We ran PBEsol on the (0001) surface of MnCo3 (space group R-3m) (9.9 Å film) (remark: doubtful: the cells may be in different spin or electronic states, so their differences needn't come from the stated change) and found that its largest spin moment on one atom is 2.403 μB.
We ran HSE06 on a (010) slab of Ca2Pd2Ga (space group C2/c, #15) (slab thickness = 11.3 Å) and found that its density of states within about 0.2 eV of the Fermi level is 0.388 states/eV per atom.
When ZrGeO4 (space group C2/c) is calculated with HSE06, the lattice constant a is 6.877 Å, the lattice constant b is 10.55 Å and the lattice constant c is 4.863 Å.
When a neutral Ca-on-Ba antisite in BaCaAu2As2 (space group P-3m1) (24-atom cell) is calculated with HISS+SOC, the theoretical gap between filled and empty levels is 0.000 eV.
We ran r2SCAN on Si substituting for Ga (site 2 of 5) in Ga5Al2Sb7 (space group Cm) (1 in 15) and found that its lattice constant a is 7.535 Å, its lattice constant b is 4.375 Å, its lattice constant c is 24.90 Å, its mean distance from the doped site to its 4 nearest neighbours is 2.642 Å and its change in volume per atom is 0.588 %.
We ran r2SCAN on a (110) slab of Co4Ga3Ge (space group P4/mmm, #123) (slab thickness = 4.0 Å) and found that its density of states within about 0.2 eV of the Fermi level is 0.461 states/eV per atom, its spin polarisation near the Fermi level is -19.63 % and its largest spin moment on one atom is 1.671 μB.
We ran r2SCAN on RbSbS2 (space group P-1, #2) and found that its hole mass (harmonic mean over directions) is 4.133 m_e.
We ran PET-OMAD-S+D3(BJ) (machine-learned potential) on KNa2Au3AsP (space group R3m, #160) and found that its transverse speed of sound in a polycrystal is 1.519 km/s and its elastic Debye temperature is 182.0 K.
We ran LDA on the (110) surface of Ag4Cu (space group P4/mmm) (4.0 Å film) (remark: doubtful: it includes the strain energy of another functional's geometry) and found that its surface energy is 1.37 J/m².
When a (110) slab of ScHfP2 (space group I41/amd, #141) (slab thickness = 3.7 Å) is calculated with r2SCAN, the surface energy is 1.51 J/m².
We ran HSE06 on a (010) slab of Cs2NH5 (space group Cm, #8) (slab thickness = 6.6 Å) and found that its surface energy is 0.15 J/m².
We ran r2SCAN on La3NiAl3Ge2 (space group P-62m) and found that its volume is 22.3 Å³ per atom.
When As substituting for Te (site 3 of 6) in MgCd2Zn3Te6 (space group Pmm2) (1 in 12) is calculated with LDA (remark: doubtful), the net spin moment of the cell is 0.393 μB and the largest spin moment on one atom is 0.091 μB.
We ran HSE06 on the (11-20) surface of SrHfP2 (space group R3m) (5.7 Å film) and found that its ionization potential is 3.80 eV.
We ran MS0 on BaPtAuAsSb (space group P4/nmm, #129) and found that its volume is 23.1 Å³ per atom.
Experiment gives LaCO (C2/m) a formation enthalpy of -1339 kJ/mol for La2O2C2 (CO equilibrium pressure over La2O3 + C). When LaCO (space group C2/m) is calculated with LDA (remark: doubtful: it includes the strain energy of another functional's geometry), the energy of formation is -2.04 eV per atom.
When Ba2Ir2Al7In (space group P2/m) is calculated with PBEsol, the bulk modulus is 60 GPa.
We ran PBEsol on a neutral Ni vacancy in Fe6NiGaN2 (space group Fm-3m) (40-atom cell) and found that its density of states within about 0.4 eV of the Fermi level is 0.998 states/eV per atom, its spin polarisation near the Fermi level is -19.22 %, its net spin moment of the cell is 34.14 μB and its largest spin moment on one atom is 1.558 μB.
When a (001) slab of SnF3 (space group Fm-3m, #225) (slab thickness = 8.7 Å) is calculated with HSE06, the ionization potential is 8.81 eV.
We ran r2SCAN on an As dopant on a P site (As_P) in YFe2GeP (space group I4mm, #107) (1 out of 5) and found that its density of states within about 0.4 eV of the Fermi level is 0.610 states/eV per atom.
When a (0001) slab of Sc4Co2Cu (space group R-3m, #166) (slab thickness = 14.1 Å) is calculated with PBEsol, the work function is 2.82 eV.
When a (100) slab of ScMnSi (space group P4/nmm, #129) (slab thickness = 5.6 Å) is calculated with PBEsol, the density of states within about 0.2 eV of the Fermi level is 0.938 states/eV per atom, the spin polarisation near the Fermi level is 7.74 % and the largest spin moment on one atom is 2.490 μB.
We ran HSE06 on a (100) slab of K2CuNbS4 (space group Fddd, #70) (slab thickness = 5.5 Å) and found that its ionization potential is 4.50 eV.
We ran HSE06 on cadmium indate (space group I41/amd, #141) and found that its theoretical widest gap near the Fermi level is 2.550 eV and its theoretical gap between filled and empty levels is 2.550 eV.
We ran PBEsol on a neutral Ti-on-Ta antisite in HfTi2TaN4 (space group Pmm2) (32-atom cell) and found that its density of states within about 0.4 eV of the Fermi level is 0.389 states/eV per atom.
We ran PBEsol on silver aluminum telluride (space group Pmn21, #31) and found that its energy of formation is -0.22 eV per atom.
We ran SevenNet-0 (machine-learned potential) on a (11-20) slab of KGdS2 (space group R-3m, #166) (slab thickness = 4.0 Å) and found that its surface energy is 0.53 J/m².
When a Se dopant on a Te site (Se_Te) in 1T-titanium ditelluride (1 out of 18) is calculated with PET-OMat-S (machine-learned potential) (remark: doubtful: it includes the strain energy of another functional's geometry), the substitution energy is -0.60 eV.
When CdSnZn2Te4 (space group I-4) is calculated with PBEsol, the theoretical widest gap near the Fermi level is 0.274 eV and the theoretical gap between filled and empty levels is 0.274 eV.
We ran r2SCAN+SOC on a (001) slab of Nb4O5 (space group P42/nmc, #137) (slab thickness = 4.8 Å) (remark: doubtful: it includes the strain energy of another functional's geometry) and found that its surface energy is 2.20 J/m².
We ran PBEsol on a Ge dopant on an As site (Ge_As) (site 4 of 4) in Al7P3As4 (space group P1, #1) (1 out of 8) (remark: doubtful) and found that its substitution energy is 1.80 eV.
When an As dopant on a Se site (As_Se) in RbFeSe2 (space group C2/c, #15) (1 out of 16) is calculated with SCAN0, the net spin moment of the cell is 1 μB and the largest spin moment on one atom is 3.818 μB.